First-principles data

| compound | symmetry | system | experiment | method | remark | result |
|---|---|---|---|---|---|---|
| AuCoO2 | P63/mmc | - | - | M11-L | - | theoretical direct gap E_g,dir 2.179 eV |
| scheelite LuNbO4 | I41/a | - | - | DFT-HSE06 | - | theoretical direct gap E_g,dir 5.452 eV |
| tetragonal MgAg2SiS4 | I-42m | at 2 GPa | - | RS-DDH+SOC | - | theoretical direct gap E_g,dir 3.053 eV |
| Al5As4Sb | I-4 | +0.8% uniaxial strain along [001] | - | DFT-HSE06 | - | theoretical direct gap E_g,dir 2.364 eV |
| trigonal CaPbSO6 | P312 | - | - | HISS+SOC | - | theoretical direct gap E_g,dir 4.530 eV; arithmetic mean of the Voigt and Reuss shear moduli 54.68 GPa; aggregate Young's modulus Y (VRH) 142.5 GPa; C11 286.5 GPa; C12 160.5 GPa; C13 49.50 GPa |
| monoclinic Sn3S5Se | Cm | - | - | HSEsol | - | theoretical direct gap E_g,dir 1.913 eV |
| alpha-PbO | P4/nmm | +1.5% biaxial strain in the (110) plane | unstrained PbO (P4/nmm): smallest direct gap = 2.84 eV (300 K, optical absorption) | rVV10 | - | theoretical direct gap E_g,dir 1.996 eV |
| tetragonal In4N2PAs | I-4 | -1.5% biaxial strain in the (001) plane | - | DFT-r2SCAN | doubtful: the gap is so narrow that the bands may be crossed or inverted | theoretical direct gap E_g,dir 0.041 eV |
| B1 BaO | - | at 1 GPa | BaO (NaCl type, Fm-3m) at ambient pressure: smallest direct gap = 3.98 eV (single crystal, 2 K, direct gap at X point) | PBEsol+SOC | - | theoretical direct gap E_g,dir 1.845 eV |
| hexagonal Ga2S3 | - | -1% biaxial strain in the (0001) plane | unstrained Ga2S3 (monoclinic, Cc): band gap = 3.05 eV (single crystal, 300 K, thermoreflectance) | DFT-r2SCAN | - | theoretical direct gap E_g,dir 2.321 eV |
| rhombohedral NaHSe | R3m | - | - | optPBE-vdW | - | theoretical direct gap E_g,dir 2.493 eV |
| Mg6ZnSe3Te4 | R3m | - | - | DFT-PBEsol | - | theoretical direct gap E_g,dir 1.607 eV |
| tetragonal YGe2TaO8 | I-4 | - | - | DFT-PBEsol | - | theoretical direct gap E_g,dir 3.524 eV |
| triclinic Na2AsPS4 | P1 | - | - | r²SCAN0 | - | theoretical direct gap E_g,dir 3.180 eV |
| orthorhombic WSi3O8 | Immm | - | - | HSE12 | - | theoretical direct gap E_g,dir 2.030 eV |
| zinc blende CdS | F-43m | +1.6% uniaxial strain along [111] | unstrained CdS (sphalerite, F-43m): band gap = 2.42 eV (298 K) | DFT (LDA) | - | theoretical direct gap E_g,dir 0.906 eV |
| Bi2O2Se | I4/mmm | +1% uniaxial strain along [100], other dimensions held | - | DD-RSH-CAM | - | theoretical direct gap E_g,dir 1.954 eV |
| orthorhombic SbF3 | Ama2 | at 2 GPa | - | HSE06+D3 | - | theoretical direct gap E_g,dir 6.112 eV |
| trigonal In2AlN3 | P-3m1 | -2.4% biaxial strain in the (0001) plane | - | SG4 | - | theoretical direct gap E_g,dir 1.259 eV |
| tetragonal LaAsO4 | I41/amd | on the lattice of LaVO4 | - | rMGGAC | - | theoretical direct gap E_g,dir 5.229 eV |
| KAgC2 | P4/mmm | -1.5% biaxial strain in the (110) plane | - | HISS | - | theoretical direct gap E_g,dir 3.927 eV; total energy per atom referenced to zero strain 5.797 meV/atom; mean biaxial stress (tension positive) -2.646 GPa |
| CdI2-type HfS2 | - | +1.5% biaxial strain in the (0001) plane, other dimensions held | - | DFT (LDA) | - | theoretical direct gap E_g,dir 1.684 eV |
| trigonal ScAgTe2 | P-3m1 | - | - | PBE0 | - | theoretical direct gap E_g,dir 2.359 eV |
| Cd3Sb2S4Te2 | R-3m | - | - | HISS+SOC | - | theoretical direct gap E_g,dir 1.432 eV |
| 2H-SiC | - | +0.8% biaxial strain in the (11-20) plane | unstrained SiC (3C, F-43m): smallest direct gap = 6.0 eV (298 K) | r²SCAN0 | - | theoretical direct gap E_g,dir 6.108 eV |
| trigonal Pb5SnS6 | P-3m1 | on the lattice of Pb5SnSe6 | - | DFT (LDA) | - | theoretical direct gap E_g,dir 0.424 eV |
| HfAuAl | F-43m | +0.5% biaxial strain in the (001) plane | - | DFT-PBEsol | - | theoretical direct gap E_g,dir 0.644 eV |
| rhombohedral In3Al4P4As3 | R3m | at 3 GPa | - | DFT-r2SCAN | - | theoretical direct gap E_g,dir 1.613 eV |
| GaAl4Sb3As2 | R3m | - | - | DFT-HSE06 | - | theoretical direct gap E_g,dir 0.607 eV; hole eff. mass (directional harmonic avg.) 0.213 m_0 |
| monoclinic BiSb3STe5 | Pm | - | - | r²SCAN+D3(BJ)-ATM+SOC | doubtful: the gap is so narrow that the bands may be crossed or inverted | theoretical direct gap E_g,dir 0.096 eV |
| orthorhombic YSF | Pnma | -2% biaxial strain in the (001) plane | - | DFT-HSE06 | - | theoretical direct gap E_g,dir 4.556 eV |
| tetragonal NaGaSiO4 | I-4 | - | - | DFT-HSE06 | - | theoretical direct gap E_g,dir 6.229 eV |